Within HSE06, 6H-ZnS (P63mc) (-2% biaxial strain in the (10-10) plane) is found to have a theoretical lowest direct band-gap energy E_dir of 3.382 eV, an energy relative to the unstrained structure of 7.509 meV per atom and an average of the two in-plane principal stresses (tension taken as positive) of -2.640 GPa. Experiment gives unstrained ZnS (6H, P63mc) a band gap of 3.84 eV. Within r2SCAN+rVV10, MnGeSe4 (P2/m) (spins alternating (100) planes) (remark: doubtful: it includes the strain energy of another functional's geometry) is found to have an energy relative to the FM-initialized state of 11.56 meV per Mn atom. Within r2SCAN+SOC, Ag₂ZnAlTe₄ (C2, #5) is found to have an electronic DOS in a window of about ±0.4 eV centered on the Fermi energy of 0.472 states/eV per atom. TaMo₂S₂Se₄ (P3m1, #156) was studied in rev-vdW-DF2, where its electronic DOS in a window of about ±0.2 eV centered on the Fermi energy equals 0.315 states/eV per atom. Within r²SCAN, Ca2NbN3 (C2/c) (-2% biaxial strain in the (010) plane) is found to have a me* of 0.95 mₑ. Within rVV10, P (R-3m) (+2.4% uniaxial strain along [0001]) is found to have an energy relative to the unstrained structure of 0.911 meV per atom and a uniaxial normal stress (compression negative) of 0.476 GPa. TiMnTe4 (P-3m1) was studied in rev-vdW-DF2, where its net magnetization equals 0.4 μ_B/atom. Nb₂Fe₃Ni (R3̄m, #166) (120° magnetic order) was studied in WC, where its electronic DOS in a window of about ±0.2 eV centered on the Fermi energy equals 1.434 states/eV per atom, its highest spin magnetic moment among all atomic sites equals 0.868 μ_B and its energy relative to the FM-initialized state equals 86.64 meV per Fe atom. Within SCAN+rVV10, ScCr4C4 (I4/m) is found to have an electronic DOS in a window of about ±0.2 eV centered on the Fermi energy of 0.733 states/eV per atom. Within PET-OMat-S (machine-learned potential), Ti2Fe2RhNiAl2 (P-4m2) is found to have a volume of 13 A^3/atom. ordered CuGa₀.₅Al₀.₅S₂ (I4̄, #82) (ε_[110] = -3%, uniaxial) was studied in PBEsol, where its volume equals 18 A^3/atom. Au₂TeBr₆ (R3̄, #148) was studied in rev-vdW-DF2 (remark: without LO-TO splitting), where its maximum zone-center phonon frequency (no LO-TO splitting) equals 177 cm-1. Co3Pd2Ge3 (P3m1) was studied in HSE06, where its electronic DOS in a window of about ±0.2 eV centered on the Fermi energy equals 0.337 states/eV per atom, its electron spin polarization in an energy window around EF equals -55.64 % and its highest spin magnetic moment among all atomic sites equals 1.984 μ_B. Rb₂MnI₄ (I4/mmm, #139) was studied in AK13 (remark: not the ground state), where its net magnetization equals 0.7 μ_B/atom. Within QSGW, chalcopyrite MgSiP2 (I-42d) (-4.5% uniaxial strain along [110], other dimensions held) is found to have a theoretical band gap of 2.2 eV. Experiment gives unstrained MgSiP2 (I-42d) a band gap of 2.2 eV. Within PBEsol, AgNi₂VS₄ (P4̄2m, #111) (under biaxial strain of -1% in the (001) plane) is found to have an electron spin polarization in an energy window around EF of -42.70 %, a highest spin magnetic moment among all atomic sites of 0.494 μ_B, a magnetocrystalline anisotropy energy (positive for an easy axis) of 0.040 meV per atom, a magneto-crystalline anisotropy energy (MAE) per volume (positive values favour an easy axis) of 0.328 MJ/m³, an orbital magnetic moment of the most magnetic element of 0.053 μ_B and an energy relative to the unstrained structure of 1.293 meV per atom. Sc6BC (P2/m) (+1.6% biaxial strain in the (001) plane) was studied in PBEsol, where its volume equals 20 A^3/atom. CsMnFeCl₆ (P3̄1c, #163) was studied in HSE12s (remark: not the ground state; doubtful: it includes the strain energy of another functional's geometry), where its relative energy vs. P312 ordering equals -0.092 meV per atom. Within HSE06, Hg4ZnSeTe4 (I-4m2) (+1% biaxial strain in the (001) plane) is found to have a theoretical band gap of 0.2 eV. C₁₀H₈I₂N₂Pd (C2/c, #15) was studied in HSE06 (remark: doubtful), where its orientationally averaged effective hole mass (harmonic average) equals 3.328 mₑ. KCd2F5 (Immm) was studied in PBEsol+D3 (remark: doubtful: it includes the strain energy of another functional's geometry), where its E_f equals -2.5 eV atom⁻¹. Ba₂La₂O₅ (P4/mmm, #123) was studied in HSE06, where its E_f equals -3.0 eV atom⁻¹. Within PBEsol, Zn₅MnPt₆ (Immm, #71) (remark: not the ground state; without LO-TO splitting) is found to have a maximum zone-center phonon frequency (no LO-TO splitting) of 235 cm-1. Within PBEsol, Ba₂RuBiO₆ (Fm3̄m, #225) (remark: not the ground state) is found to have an E_f of -1.9 eV atom⁻¹.